Computed values

Q: What does HSE06 give for tetragonal Mg2SnSiAs4 in I-4, #82?
A: The calculated Eg (direct) is 1.911 eV and the median optical transition energy is 4.768 eV.

Task: estimate the EAM (force field) result for tetragonal Co2PtNi in P4/mmm, #123 (-2.4% biaxial strain parallel to (001)).
Answer: average volume per atom 12 Å^3/atom

Q: What does HSE06 give for tetragonal Zr3ScPt4Pd8 in I4/mmm, #139?
A: The calculated Eg is 0.0 eV.

Task: estimate the HSE06+D3 result for orthorhombic C8H10 in Pbca, #61 (-3% biaxial strain parallel to (100)).
Answer: minimum optical phonon frequency ω_min at the Γ point (imaginary modes negative) 29.40 cm⁻¹

Task: estimate the r2SCAN result for tetragonal FeIr4In3 in P4/mmm, #123 (-2.4% biaxial strain parallel to (001)).
Answer: magnetization M 0.5 Bohr magnetons per atom

Q: What does PET-OMat-S (machine-learned potential) give for tetragonal YCo2As2 in I4/mmm, #139?
A: The stiffness matrix element C44 is 54.22 GPa, the ν_VRH is 0.283, the speed of sound (longitudinal, polycrystalline) is 5.091 km/s, the polycrystalline shear wave velocity is 2.801 km/s and the θD from the mean sound velocity is 369.5 K.

Q: What does r2SCAN give for Li2MgTiS4 in I-4?
A: The average volume per atom is 21 Å^3/atom.

Task: estimate the MS2 result for monoclinic Ti6C5S in C2/m, #12 (at 9 GPa).
Answer: DOS near EF (about ±0.4 eV) 0.273 states/eV per atom

Task: estimate the PBEsol result for monoclinic PbCdSn2Se4 in P2, #3.
Answer: ρ_calc 7.003 g/cc, average nearest-neighbor distance 2.879 Å, unit cell dimension a 7.212 Å, b-axis length 8.411 Å, cell parameter along the c axis 7.214 Å and conventional unit cell angle β 108.9 °

Task: estimate the PBEsol result for orthorhombic CsKZnPb in Ama2, #40.
Answer: polycrystalline shear wave velocity 1.087 km/s and θD from the mean sound velocity 106.2 K

Task: estimate the PBEsol result for tetragonal SrPbO3 in I4/mcm, #140.
Answer: calculated Eg 0.2 eV
As measured, SrPbO3 (Pnma) has a band gap of 1.76 eV (optical).

Q: What does r2SCAN give for CsTlCu2Br4 in I222 (on the lattice of CsTlCu2Cl4)?
A: The average nearest-neighbor distance is 2.521 Å and the average distance from the Br site to the atoms in its nearest-neighbour shell is 2.253 Å.

Task: estimate the TPSS result for tetragonal ScSbS in P4/nmm, #129.
Answer: DOS near EF (about ±0.2 eV) 0.105 states/eV per atom

Q: What does PBEsol give for alpha-cristobalite GeO2 (uniaxially strained by -1.6% along [110])?
A: The unit cell dimension a is 4.953 Å, the cell parameter along the c axis is 7.209 Å, the ρ_calc is 3.930 g/cc, the average nearest-neighbor distance is 1.754 Å, the minimum first-shell distance around O is 1.754 Å and the maximum first-shell O–neighbour separation r_max is 1.758 Å.
Experiment gives unstrained GeO2 (phase not stated) a density of 4.228 g/cm³ (298 K). Experiment gives unstrained GeO2 (α-cristobalite type, P41212) a = 4.99, c = 7.06 Å.

Task: estimate the r2SCAN result for tetragonal Fe5BGe2 in I4/mcm, #140 (+2% biaxial strain parallel to (100)).
Answer: average volume per atom 12 Å^3/atom

Task: estimate the HSE06+D3 result for cubic Kr in Im-3m, #229.
Answer: calculated Eg 8.6 eV
Experiment gives Kr (Fm-3m) a band gap of 11.6 eV (exciton series limit in absorption and reflection).